We ran GGA-PBEsol on ZnSiN<sub>2</sub> (R3m, no. 160) (ε<sub>biax</sub> = +1% in the (0001) plane) and found that its theoretical energy band gap is 0.52 eV. When Ba<sub>2</sub>RuTaO<sub>6</sub> (Fm-3m, no. 225) (uniaxial [001] strain of +3%, laterally clamped) is calculated with PET-OMat-S (machine-learned potential), the elastic strain energy is 9.193 meV per atom and the σ (uniaxial, tension positive) is 6.764 GPa. We ran GGA-PBEsol on WMoN2 (P-3m1) (+0.75% shear strain between [1-100] and [0001]) and found that its N(E) within ~0.2 eV of E<sub>F</sub> is 0.430 states/eV per atom, its average electron speed at the Fermi level is 7.467 10⁵ m/s, its elastic strain energy is 0.520 meV per atom and its shear stress σ<sub>s</sub> is 2.253 GPa. When NaSrGa6 (P4/mmm) is calculated with MACE-MPA-0 (machine-learned potential), the lowest optical phonon frequency at Γ (imaginary shown as negative) is -62.23 cm^-1. When YSc2Al2N5 (R-3m) is calculated with GGA-PBEsol, the bulk elastic modulus is 214 GPa. When GeTiO3 (Pm-3m) is calculated with r2SCAN0, the theoretical energy band gap is 4.13 eV. When CuC<sub>5</sub>N<sub>3</sub>H<sub>4</sub>S (P2<sub>1</sub>, no. 4) (ε<sub>biax</sub> = +1% in the (001) plane) is calculated with HSE, the theoretical energy band gap is 2.54 eV. We ran r²SCAN on wurtzite CdSe (remark: without LO-TO splitting) and found that its ω<sub>max</sub>(Γ) is 185 cm^-1. We ran GGA-PBEsol on AlBN<sub>2</sub> (R3m, no. 160) (biaxially strained by +2% in the (0001) plane, cell otherwise fixed) and found that its mean nearest-neighbour distance is 1.658 Å, its shortest B–X distance (X in the first shell) is 1.522 Å and its longest B bond length in the first coordination shell is 1.522 Å. When MgZnO2 (Cmmm) (-0.8% biaxial strain in the (001) plane) is calculated with HSE06@PBE, the theoretical direct band gap is 3.666 eV. Measurements on MgZnO2 (alloy, P63mc) find a band gap of 4.5 eV (film). We ran PET-OMAD-S (machine-learned potential) on ordered Ge<sub>0.5</sub>Si<sub>2.5</sub>C (Pmm2, no. 25) (ε<sub>biax</sub> = +0.5% in the (001) plane) and found that its volume is 14.8 Å^3/atom. When MoTi<sub>3</sub>Nb<sub>2</sub>N<sub>6</sub> (P4/mmm, no. 123) (lattice fixed to that of HfTi<sub>3</sub>Nb<sub>2</sub>N<sub>6</sub>) is calculated with r²SCAN, the mean nearest-neighbour distance is 2.143 Å and the average of the 6 shortest interatomic distances from the Mo site is 2.203 Å. When Zr3Ag3Hg2 (Pmm2) (at 8 GPa) is calculated with GGA-PBEsol, the longest Ag bond length in the first coordination shell is 3.019 Å and the volume strain ε<sub>V</sub> is -6.255 %. When Pb3In2O5F2 (I4/mmm) is calculated with SevenNet-l3i5 (machine-learned potential), the heat of formation is -1.53 eV/atom. We ran LDA on YInAl<sub>2</sub>N<sub>4</sub> (C2/m, no. 12) and found that its electron band mass is 0.48 m_0. We ran PET-OMat-S+D3(BJ) (machine-learned potential) on ilmenite MgSnO<sub>3</sub> and found that its volume is 11.5 Å^3/atom. When vanadium platinum selenide (VPtSe₄) (C2/m) (-2.4% biaxial strain in the (100) plane) is calculated with optB88-vdW, the magnetic moment is 0.19 Bohr magnetons per atom. We ran GGA-PBE on an ultrathin sheet of Sn<sub>2</sub>ZnO<sub>3</sub> (in-plane ε<sub>xx</sub> = ε<sub>yy</sub> = +2%) and found that its mean nearest-neighbour distance is 2.127 Å, its geometric thickness (center to center of the outermost atoms) is 2.820 Å, its shortest Zn–X distance (X in the first shell) is 1.985 Å and its longest Zn bond length in the first coordination shell is 2.062 Å. When LaNi2Ge2 (I4/mmm) is calculated with r2SCAN+rVV10, the N(E) within ~0.2 eV of E<sub>F</sub> is 0.734 states/eV per atom. When HfO<sub>2</sub> (P4<sub>2</sub>/nmc, no. 137) (+2% axial strain in the [001] direction) is calculated with HSE06@PBE, the theoretical direct band gap is 6.531 eV. In the lab, unstrained HfO2 (monoclinic, P21/c) shows a smallest direct gap of 5.61 eV (powder, 300 K, diffuse reflectance). We ran GFN1-xTB (tight binding) on 3R-WSe2 (R3m) (remark: without LO-TO splitting) and found that its ω<sub>max</sub>(Γ) is 309 cm^-1. Measurements on WSe2 (P63/mmc) find a highest zone-centre phonon of 310 cm⁻¹ (resonant Raman scattering). When 2H-AlN (shear strain of +3.38% between the [1-100] and [0001] directions) is calculated with PET-OMat-S (machine-learned potential), the elastic strain energy is 4.374 meV per atom and the shear stress σ<sub>s</sub> is 3.903 GPa. When SrCaCu<sub>2</sub>O<sub>4</sub> (I4/mmm, no. 139) is calculated with CHGNet 0.3.0 (machine-learned potential), the volume is 12.8 Å^3/atom. We ran WC on TaNbP4 (Cm) (+0.75% uniaxial strain along [100]) and found that its theoretical energy band gap is 0.00 eV. We ran GGA-PBE on NiPt (R-3m, no. 166) and found that its N(E) within ~0.2 eV of E<sub>F</sub> is 1.512 states/eV per atom, its average electron speed at the Fermi level is 3.231 10⁵ m/s, its spin polarization near E<sub>F</sub> is -69.70 % and its highest spin magnetic moment among all atomic sites is 0.805 μ_B. Experimentally, Ni0.5Pt0.5 (alloy, Fm-3m) has an ordered moment of 0.28 μB (for Ni, magnetic diffuse neutron scattering). When TiNbGa<sub>2</sub> (Pmmm, no. 47) (ε<sub>biax</sub> = -2.25% in the (001) plane) is calculated with GGA-PBEsol (remark: doubtful), the mean in-plane normal stress in the tension-positive convention is -6.430 GPa. When an ultrathin sheet of MoReS<sub>2</sub>Te<sub>2</sub> (uniaxial ε = +2.4% along the shortest lattice translation) is calculated with r²SCAN, the N(E) within ~0.2 eV of E<sub>F</sub> is 0.546 states/eV per atom. We ran rev-vdW-DF2 on ordered W<sub>0.75</sub>Mo<sub>0.25</sub>Se<sub>2</sub> (Pmm2, no. 25) (+0.8% axial strain in the [100] direction) and found that its a is 3.329 Å, its b-axis lattice constant is 13.05 Å, its c is 5.712 Å, its density ρ is 8.557 g/cm^3, its mean nearest-neighbour distance is 2.542 Å and its shortest Mo–X distance (X in the first shell) is 2.543 Å. When Ga<sub>3</sub>AlP<sub>2</sub>As<sub>2</sub> (Pmm2, no. 25) (+2% axial strain in the [001] direction) is calculated with GGA-PBE, the longest Al bond length in the first coordination shell is 2.468 Å and the mean transverse normal strain is -0.579 %. We ran HSE06@PBE on LuOI (P4/nmm, no. 129) and found that its theoretical direct band gap is 4.505 eV. When ordered SnTe<sub>1.5</sub>S<sub>0.5</sub> (R-3m, no. 166) (lattice fixed to that of Sn<sub>2</sub>Se<sub>3</sub>S) is calculated with r²SCAN, the N(E) within ~0.4 eV of E<sub>F</sub> is 0.438 states/eV per atom. We ran GGA-PBEsol on CaLaRu<sub>2</sub>O<sub>6</sub> (Fm-3m, no. 225) (lattice fixed to that of BaLaRu<sub>2</sub>O<sub>6</sub>) and found that its N(E) within ~0.2 eV of E<sub>F</sub> is 0.530 states/eV per atom, its spin polarization near E<sub>F</sub> is -41.38 % and its highest spin magnetic moment among all atomic sites is 0.944 μ_B.